Calculated properties

zincblende boron phosphide in F-43m, +2% uniaxial deformation along [110] | r²SCAN+D3(BJ)-ATM | static k value 9 [experiment: unstrained BP (F-43m): static permittivity = 11]